{"compound": "Sr2GaPO6", "space_group": "Fm-3m", "method": "PET-OMAD-S (machine-learned potential)", "remark": "without LO-TO splitting", "top optical phonon [cm-1]": 809}
{"compound": "A15 iron", "system": "+2.4% isotropic strain within the (001) plane", "method": "MACE-MPA-0 (machine-learned potential)", "remark": "without LO-TO splitting", "top optical phonon [cm-1]": 281}
{"compound": "Ba5Bi2OSe", "space_group": "P4/mmm", "method": "HSE06", "remark": "without LO-TO splitting", "top optical phonon [cm-1]": 209}
{"compound": "Cs2Zn2SnTe4", "space_group": "C2/m", "system": "fixed Cs2Cd2SnTe4 cell", "method": "PBEsol", "remark": "without LO-TO splitting", "top optical phonon [cm-1]": 187}
{"compound": "Ba2CaB2Se4O2", "space_group": "P-1", "method": "SevenNet-0+D3(BJ) (machine-learned potential)", "remark": "without LO-TO splitting", "top optical phonon [cm-1]": 1280}
{"compound": "Na3As-type sodium phosphide", "method": "PBEsol", "remark": "without LO-TO splitting", "top optical phonon [cm-1]": 235}
{"compound": "Sr2CN2I2", "space_group": "C2/m", "method": "r2SCAN", "remark": "without LO-TO splitting", "top optical phonon [cm-1]": 2057}
{"compound": "Cd2SiS4", "space_group": "I-42m", "system": "+3% strain applied along the [100] axis", "method": "r2SCAN", "remark": "without LO-TO splitting", "top optical phonon [cm-1]": 530}
{"compound": "W3Fe5", "space_group": "P4/mmm", "system": "at p = 1.5 GPa", "method": "MACE-MPA-0 (machine-learned potential)", "remark": "without LO-TO splitting", "top optical phonon [cm-1]": 207}
{"compound": "MgHgZnSe3", "space_group": "P3m1", "method": "BLYP", "remark": "without LO-TO splitting", "top optical phonon [cm-1]": 286}
{"compound": "WSnO4", "space_group": "Pnna", "method": "PET-OMAD-S (machine-learned potential)", "remark": "without LO-TO splitting", "top optical phonon [cm-1]": 944, "lab value": "highest zone-centre phonon = 778 cm⁻¹ (powder, micro-Raman spectroscopy)"}
{"compound": "BaBeSbH", "space_group": "P3m1", "system": "fixed SrBeSbH cell", "method": "AM05", "remark": "without LO-TO splitting", "top optical phonon [cm-1]": 1500}